HSE12s run on (11-20) Hf4GaSnN2 surface (space group P-6m2, No. 187), 4.8 Å slab finished: calculated band gap = 0.00 eV
r2SCAN+rVV10 run on Sc3AlN2 (space group P63/mmc), B substituting for N, 1 in 16 finished: electronic DOS in a window of about ±0.4 eV centered on the Fermi energy = 0.351 states/eV per atom
PBEsol run on NpB2C (space group R-3m, No. 166), F incorporated on the B sublattice, 1 out of 12 finished: electronic DOS in a window of about ±0.4 eV centered on the Fermi energy = 1.271 states/eV per atom, electron spin polarization in an energy window around E_F = 72.49 %, net spin magnetic moment per cell = 19.67 μB, maximum local spin moment = 2.891 μB
AM05 run on Ti4ZnAl11 (space group P4mm, No. 99), Cd incorporated on the Al sublattice (site 4 of 7), dopant: Cd, 9.09% finished: electronic DOS in a window of about ±0.4 eV centered on the Fermi energy = 0.417 states/eV per atom
PET-OMat-S (machine-learned potential) run on AgBS2 (space group P21, No. 4) finished: bulk modulus = 25 GPa
PBEsol+SOC run on Mg2Co4As3P (space group Amm2, No. 38) finished: calculated band gap = 0.00 eV
PBEsol run on AgZn3GaS5 (space group P1, No. 1), B incorporated on the Zn sublattice (site 1 of 6), 1 out of 12 (remark: doubtful: the moment doesn't fit the electron count, so bands are partly filled on this k-mesh) finished: calculated largest spacing between adjacent energy levels near the Fermi level = 1.280 eV, calculated occupied-unoccupied gap = 0.000 eV
PBEsol run on tetrapotassium decachloro-μ-oxodiruthenate (K4Ru2OCl10) (space group I4/mmm, No. 139), Te incorporated on the Cl sublattice (1-fold site), 1 out of 20 (remark: doubtful: it relaxed to a cell whose proportions differ from the given one's by over 8%) finished: net spin magnetic moment per cell = 1 μB, maximum local spin moment = 0.409 μB
PET-MAD-S 1.6 (machine-learned potential) run on LiMgPdSn (space group F-43m) finished: average volume per atom = 16.8 Å3/atom [experiment: volume 16.54 Å³/atom (diffraction)]
r2SCAN run on In3Ga3N2As4 (space group Cm, No. 8), neutral As-site vacancy (site 3 of 3), 36-atom cell, μ_i = μ_i(pure element) finished: defect formation enthalpy ΔH_f = 3.12 eV
LDA run on CaF2 (space group Fm-3m), (311) surface, 8.2 Å film finished: electron affinity (EA) = 1.77 eV
TM run on (010) BaCu2Al surface (space group Pmmn, No. 59), 3.5 Å slab (remark: doubtful: it includes the strain energy of another functional's geometry) finished: surface energy per unit area = 1.18 J/m²
r2SCAN run on (010) Nb8Fe surface (space group Fmmm, No. 69), 9.7 Å slab finished: surface energy per unit area = 2.39 J/m²
r2SCAN+D3(BJ) run on SbAt3 (space group R-3), sheet, 2 layers finished: electron affinity (EA) = 3.95 eV
LDA run on (110) Bi2Pd surface (space group Fm-3m, No. 225), 11.9 Å slab finished: calculated band gap = 0.00 eV [experiment: bulk Bi2Pd (phase not stated): band gap 0 eV (a metal, no gap)]
r2SCAN+SOC run on Cu2TiTe3 (space group P21/m), sheet, 1 layer (remark: doubtful: it includes the strain energy of another functional's geometry) finished: formation energy = -0.46 eV/atom
HSE06 run on (10-10) Y3PtAl3Ge2 surface (space group P-62m, No. 189), 18.0 Å slab finished: electronic DOS in a window of about ±0.2 eV centered on the Fermi energy = 0.268 states/eV per atom
HSE06 run on HfFeZn4 (space group F-43m, No. 216), Ti incorporated on the Hf sublattice, 1 out of 4 (remark: doubtful: it includes the strain energy of another functional's geometry) finished: substitution energy E_sub = 0.51 eV
MACE-MPA-0 (machine-learned potential) run on Zr2Nb2C3 (space group R-3m, No. 166) finished: elastic stiffness c44 = 57.51 GPa, VRH Poisson's ratio = 0.308, longitudinal sound velocity v_l (polycrystalline) = 6.701 km/s, transverse wave speed c_T in a polycrystalline solid = 3.528 km/s, Debye temperature (elastic) = 490.2 K
HSE06 run on Ba3Nb2CrO9 (space group P-3m1, No. 164) (remark: doubtful: it includes the strain energy of another functional's geometry) finished: formation energy = -2.88 eV/atom
PET-OMat-S (machine-learned potential) run on Ti2Co5Ag3 (space group P3m1, No. 156) finished: arithmetic mean of the Voigt and Reuss shear moduli = 36.91 GPa, Young's modulus (Voigt–Reuss–Hill average) = 101.0 GPa, elastic stiffness c11 = 176.7 GPa, elastic stiffness c12 = 115.2 GPa, elastic stiffness c13 = 89.50 GPa, elastic stiffness c33 = 207.4 GPa
N12 run on Nb2VWC3 (space group R3m), neutral W-on-V antisite, 28-atom cell, from the pure elements (remark: doubtful: it includes the strain energy of another functional's geometry) finished: defect formation enthalpy ΔH_f = 0.25 eV
PBEsol run on (010) Ca3PdCu surface (space group P21/m, No. 11), 6.3 Å slab finished: electronic DOS in a window of about ±0.2 eV centered on the Fermi energy = 0.631 states/eV per atom
HSE06 run on HP2-SiS2 (space group P21/c) (remark: doubtful: it includes the strain energy of another functional's geometry) finished: formation energy = -0.72 eV/atom [experiment: SiS2 (Ibam): formation enthalpy -250 kJ/mol (298 K, thermochemical tables)]